Crystal; Space group; System; Functional; Atomic volume [Å³/atom]; lab value
C54 Si₂Ti; Fddd; +3.6% biaxial strain in the (001) plane; MACE-MPA-0 (machine-learned potential); 15; unstrained Si2Ti (Fddd): volume = 14.14 Å³/atom (diffraction)
double perovskite Ba₂NbO₆Sc; -; -; r²SCAN; 14; -
CsCl-type AlRh; -; at 10 GPa; PBEsol; 13; -
BrCd₄PTe₂; Pmm2; +2.4% uniaxial strain along [100]; PET-OMat-S+D3(BJ) (machine-learned potential); 32; -
Sc2GaAlO6; P-6m2; +0.75% biaxial strain in the (10-10) plane; MACE-MPA-0 (machine-learned potential); 11; -
TaAlCo4; F-43m; -; MACE-MPA-0 (machine-learned potential); 12; -
cubic perovskite BaO₃Ti; -; +0.75% biaxial strain in the (110) plane; PET-OMat-S (machine-learned potential); 13; unstrained BaO3Ti (Pm-3m): volume = 13.14 Å³/atom (298 K, diffraction)
Ba₂CdGeO₅; Pmm2; -; revPBE; 18; -
CaNb₂O₆; Pbcn; +1.5% biaxial strain in the (001) plane; PET-MAD-S 1.6+D3(BJ) (machine-learned potential); 13; unstrained CaNb2O6 (Pbcn): volume = 12.41 Å³/atom (diffraction)
CoPtPdNi; Pm; +1% biaxial strain in the (001) plane; EAM (force field); 13; -
N₃TiVW; Imm2; -; LAK; 10; -
Mg₂O₆SiTi; R3; at 9 GPa; rigid-ion Morse (force field); 9; -